Calculated properties

Compound	Symmetry	Case	Functional	Result	expt.
MoSbBr	P-6m2	pressurized to 1 GPa	PBE+D3(BJ)	lattice constant a 3.227 Å; unit-cell parameter c 14.09 Å; D_calc 7.780 g/cm^3; average distance from each atom to its closest neighbor 2.712 Å; shortest Mo–neighbor distance in the first coordination shell 2.646 Å; maximum first-shell bond length around molybdenum 2.777 Å	-
arsenic triselenide (As2Se3)	-	sheet, uniaxially strained by -1.2% along a shortest lattice vector	DFT-LDA	lattice constant a 3.644 Å; unit-cell parameter b 9.303 Å; average distance from each atom to its closest neighbor 2.497 Å; separation of the outermost nuclei along the surface normal 5.654 Å; shortest Se–neighbor distance in the first coordination shell 2.421 Å; maximum first-shell bond length around selenium 2.977 Å	-
Sn3CGe2	I-4m2	+1.5% equibiaxial strain in (001)	GGA-PBE	lattice constant a 4.173 Å; unit-cell parameter c 17.46 Å; D_calc 5.607 g/cm^3; average distance from each atom to its closest neighbor 2.505 Å; shortest Ge–neighbor distance in the first coordination shell 2.636 Å; maximum first-shell bond length around germanium 2.643 Å	-
Ba3Cd2Sb4	C2/m	+2% uniaxial strain along [010]	GGA-PBE	lattice constant a 18.06 Å; unit-cell parameter b 5.031 Å; unit-cell parameter c 7.745 Å; D_calc 5.720 g/cm^3; average distance from each atom to its closest neighbor 3.149 Å; shortest Ba–neighbor distance in the first coordination shell 3.476 Å	Ba3Cd2Sb4 (C2/m): a = 17.835, b = 4.867, c = 7.684 Å (120 K, X-ray diffraction, on the paper's own axes)
SmB5P	P4mm	-	GGA-PBE	lattice constant a 4.238 Å; unit-cell parameter c 4.535 Å; D_calc 4.798 g/cm^3; average distance from each atom to its closest neighbor 1.864 Å; shortest P–neighbor distance in the first coordination shell 1.830 Å; maximum first-shell bond length around phosphorus 2.013 Å	-
Hg2AsF	P-6m2	-0.75% equibiaxial strain in (0001)	GGA-PBE	lattice constant a 4.556 Å; unit-cell parameter c 5.416 Å; D_calc 8.443 g/cm^3; average distance from each atom to its closest neighbor 2.631 Å; shortest As–neighbor distance in the first coordination shell 2.631 Å; maximum first-shell bond length around arsenic 2.708 Å	-
FeCoB	Amm2	-	GGA-PBE	lattice constant a 7.097 Å; unit-cell parameter b 4.224 Å; unit-cell parameter c 7.082 Å; D_calc 7.859 g/cm^3; average distance from each atom to its closest neighbor 2.093 Å; shortest Fe–neighbor distance in the first coordination shell 2.146 Å	-
RbAuSe	Cmcm	-	GGA-PBEsol	lattice constant a 6.762 Å; unit-cell parameter b 8.361 Å; unit-cell parameter c 6.788 Å; D_calc 6.255 g/cm^3; average distance from each atom to its closest neighbor 2.760 Å; shortest Se–neighbor distance in the first coordination shell 2.423 Å	a = 6.782, b = 8.332, c = 6.744 Å (diffraction, on the paper's own axes)
LiPdGa2	Fm-3m	-	GGA-PBEsol	lattice constant a 6.084 Å; D_calc 7.455 g/cm^3; average distance from each atom to its closest neighbor 2.635 Å	a = 6.055 Å (diffraction)
ScInSi2O7	C2	-2% equibiaxial strain in (001)	GGA-PBEsol	lattice constant a 6.439 Å; unit-cell parameter b 8.410 Å; unit-cell parameter c 4.806 Å; D_calc 4.277 g/cm^3; average distance from each atom to its closest neighbor 1.714 Å; shortest Sc–neighbor distance in the first coordination shell 2.063 Å	-
PdNi3Ge4	Pm	-0.8% equibiaxial strain in (010)	GGA-PBEsol	lattice constant a 5.415 Å; unit-cell parameter b 3.486 Å; unit-cell parameter c 5.820 Å; D_calc 8.664 g/cm^3; average distance from each atom to its closest neighbor 2.359 Å; shortest Ni–neighbor distance in the first coordination shell 2.295 Å	-
Sn3Ge6Si	R3m	-	GGA-PBEsol	lattice constant a 4.189 Å; unit-cell parameter c 51.27 Å; D_calc 5.243 g/cm^3; average distance from each atom to its closest neighbor 2.515 Å	-
RbPbI2Br	P4/mmm	-	GGA-PBEsol	lattice constant a 6.272 Å; unit-cell parameter c 5.816 Å; D_calc 4.545 g/cm^3; average distance from each atom to its closest neighbor 3.273 Å; shortest Rb–neighbor distance in the first coordination shell 4.277 Å; maximum first-shell bond length around rubidium 4.435 Å	-
Pt2Si	P-62m	+1.2% biaxial strain in the (0001) plane	GGA-PBEsol	lattice constant a 6.569 Å; unit-cell parameter c 3.476 Å; D_calc 16.04 g/cm^3; average distance from each atom to its closest neighbor 2.431 Å; shortest Pt–neighbor distance in the first coordination shell 2.383 Å; maximum first-shell bond length around platinum 2.834 Å	unstrained Pt2Si (C22, P-62m): a = 6.525, c = 3.603 Å; unstrained Pt2Si (β, Fe2P type, P-62m): density = 16.271 g/cm³ (X-ray density)
hcp cadmium	-	-	GGA-PBEsol	lattice constant a 2.966 Å; unit-cell parameter c 5.512 Å; D_calc 8.892 g/cm^3; average distance from each atom to its closest neighbor 2.966 Å; shortest Cd–neighbor distance in the first coordination shell 2.966 Å; maximum first-shell bond length around cadmium 3.245 Å	a = 2.979, c = 5.617 Å (hcp, 298 K), density = 8650 kg/m³ (hcp, 293 K)
ordered Ni2Ge0.5Sn0.5	P-6m2	pressurized to 7.5 GPa	r²SCAN	lattice constant a 4.079 Å; unit-cell parameter c 5.056 Å; D_calc 9.713 g/cm^3; average distance from each atom to its closest neighbor 2.389 Å	-
β-lithium aluminide	Fd-3m	pressurized to 8 GPa	r²SCAN	lattice constant a 6.073 Å; D_calc 2.012 g/cm^3; average distance from each atom to its closest neighbor 2.630 Å; shortest Al–neighbor distance in the first coordination shell 2.630 Å; maximum first-shell bond length around aluminum 2.630 Å; ΔV/V_0 -11.64 %	LiAl (δ, cubic, Fd-3m) at ambient pressure: density = 1.725 g/cm³; LiAl (NaTl type, Fd-3m) at ambient pressure: a = 6.37 Å (300 K)
PtNi3GeSi3	Pm	+2.4% biaxial strain in the (010) plane	GGA-PBEsol	lattice constant a 5.359 Å; unit-cell parameter b 3.333 Å; unit-cell parameter c 5.878 Å; D_calc 8.351 g/cm^3; average distance from each atom to its closest neighbor 2.332 Å; shortest Ge–neighbor distance in the first coordination shell 2.373 Å	-
PbSnSSe	P-6m2	pressurized to 2 GPa	r²SCAN+rVV10	lattice constant a 3.776 Å; unit-cell parameter c 20.78 Å; D_calc 5.657 g/cm^3; average distance from each atom to its closest neighbor 2.667 Å; shortest Sn–neighbor distance in the first coordination shell 2.693 Å; maximum first-shell bond length around tin 2.693 Å	-
ordered YTa0.5Nb0.5O4	C222	pressurized to 6 GPa	GGA-PBE	lattice constant a 5.640 Å; unit-cell parameter b 10.89 Å; unit-cell parameter c 5.640 Å; D_calc 5.557 g/cm^3; average distance from each atom to its closest neighbor 2.007 Å; shortest O–neighbor distance in the first coordination shell 1.956 Å	-
Sc2GaN3	I4/mmm	-	GGA-PBEsol	lattice constant a 3.126 Å; unit-cell parameter c 13.15 Å; D_calc 5.210 g/cm^3; average distance from each atom to its closest neighbor 2.153 Å; shortest N–neighbor distance in the first coordination shell 2.148 Å; maximum first-shell bond length around nitrogen 2.271 Å	-
ordered NbAs0.5P0.5	Cm	[100] axis strained uniaxially by +1.6%	GGA-PBE	lattice constant a 12.26 Å; unit-cell parameter b 3.396 Å; unit-cell parameter c 10.19 Å; D_calc 7.144 g/cm^3; average distance from each atom to its closest neighbor 2.567 Å; shortest Nb–neighbor distance in the first coordination shell 2.539 Å	-
ordered TiNCl0.5Br0.5	Pmm2	-	PBE+D3(BJ)	lattice constant a 3.298 Å; unit-cell parameter b 3.929 Å; unit-cell parameter c 8.006 Å; D_calc 3.828 g/cm^3; average distance from each atom to its closest neighbor 2.174 Å; shortest N–neighbor distance in the first coordination shell 2.001 Å	-
VNbO4	Cmmm	+1% equibiaxial strain in (010)	GGA-PBEsol	lattice constant a 6.636 Å; unit-cell parameter b 6.633 Å; unit-cell parameter c 2.981 Å; D_calc 5.261 g/cm^3; average distance from each atom to its closest neighbor 1.982 Å; shortest V–neighbor distance in the first coordination shell 1.974 Å	-
lonsdaleite silicon	-	[1-100] axis strained uniaxially by -0.5%	GGA-PBEsol	lattice constant a 3.813 Å; unit-cell parameter c 6.331 Å; D_calc 2.333 g/cm^3; average distance from each atom to its closest neighbor 2.343 Å; shortest Si–neighbor distance in the first coordination shell 2.343 Å; maximum first-shell bond length around silicon 2.365 Å	unstrained Si (diamond type, Fd-3m): density = 2.33 g/cm³; unstrained Si (δ-Si, α-La type, P63/mmc): a = 3.8, c = 6.28 Å (decompressed from β-Si)
ordered CdSe0.5Te0.5	P3m1	-	GGA-PBEsol	lattice constant a 4.443 Å; unit-cell parameter c 7.273 Å; D_calc 5.762 g/cm^3; average distance from each atom to its closest neighbor 2.679 Å	-
ordered Ni2Hf0.5Zr0.5Si2	Cmmm	[010] axis strained uniaxially by +1%	GGA-PBEsol	lattice constant a 5.247 Å; unit-cell parameter b 9.709 Å; unit-cell parameter c 5.243 Å; D_calc 7.670 g/cm^3; average distance from each atom to its closest neighbor 2.371 Å; shortest Zr–neighbor distance in the first coordination shell 2.864 Å	-
Si2GeSb4	P21/m	-	GGA-PBE	lattice constant a 11.01 Å; unit-cell parameter b 4.117 Å; unit-cell parameter c 11.11 Å; D_calc 4.424 g/cm^3; average distance from each atom to its closest neighbor 2.666 Å; angle β between the conventional lattice vectors a and c 113.3 °	-
ordered Sc0.5In0.5N	R-3m	[1-100] axis strained uniaxially by +1.2%	GGA-PBE	lattice constant a 3.313 Å; unit-cell parameter c 15.73 Å; D_calc 6.305 g/cm^3; average distance from each atom to its closest neighbor 2.285 Å; shortest Sc–neighbor distance in the first coordination shell 2.266 Å; maximum first-shell bond length around scandium 2.290 Å	-
Sc3GaN4	R-3m	-	GGA-PBEsol	lattice constant a 3.137 Å; unit-cell parameter c 60.51 Å; D_calc 5.035 g/cm^3; average distance from each atom to its closest neighbor 2.199 Å	-
HfNiSi4	P2/c	pressurized to 3 GPa	GGA-PBEsol	lattice constant a 5.693 Å; unit-cell parameter b 4.815 Å; unit-cell parameter c 6.228 Å; D_calc 6.811 g/cm^3; average distance from each atom to its closest neighbor 2.376 Å; shortest Ni–neighbor distance in the first coordination shell 2.287 Å	-
yavapaiite-type BaGeP2O8	-	-	GGA-PBEsol	lattice constant a 7.991 Å; unit-cell parameter b 5.100 Å; unit-cell parameter c 7.724 Å; D_calc 4.235 g/cm^3; average distance from each atom to its closest neighbor 1.668 Å; angle β between the conventional lattice vectors a and c 94.97 °	-